Mo$_{2}$W$_{2}$Se$_{7}$S (Cm), uniaxial [001] strain of -0.5% by rVV10 => lowest optical phonon at the zone centre (negative if imaginary) 22.92 cm⁻¹
V$_{3}$C (Cmcm) by vdW-DF-cx => density of states within about 0.2 eV of the Fermi level 0.527 states/eV per atom
Cu3Ge (Pm-3m) by vdW-DF3-opt2 => volume 12.4 Å³ per atom
RuB (I41md) by PET-OMat-S (machine-learned potential) => energy relative to the P-6m2 structure 64.17 meV/atom
LaY$_{2}$In$_{3}$ (P4/mmm) by GGA-PBEsol => volume 26.8 Å³ per atom
NiSiP$_{2}$ (C2) by DFT-LDA => density of states within about 0.4 eV of the Fermi level 0.403 states/eV per atom
HgB2C8N8 (P-3m1), +3% biaxial strain in the (0001) plane by HSE06+D3 (remark: without LO-TO splitting) => highest zone-center phonon 2407 cm⁻¹
HfZnIn (P6$_{3}$/mmc) by GGA-PBEsol => density of states within about 0.2 eV of the Fermi level 0.365 states/eV per atom, shear modulus (Hill average) 66.72 GPa, Young's modulus (Hill average) 167.0 GPa, elastic constant C11 191.8 GPa, elastic constant C12 79.36 GPa, elastic constant C13 69.13 GPa
tetragonal BaTiO$_{3}$, under biaxial strain of -0.8% in the (110) plane by GGA-PBEsol => volume 12.5 Å³ per atom; vs experimental value: unstrained BaTiO3 (P4mm): volume = 12.85 Å³/atom (diffraction)
HfTaIn4 (P4/mmm) by GGA-PBEsol => formation energy -0.03 eV per atom
MnWV4 (F-43m) by TPSS => magnetic moment 0.30 μB per atom
ZnSiF$_{6}$ (R$\bar{3}$) by HSE => volume 11.8 Å³ per atom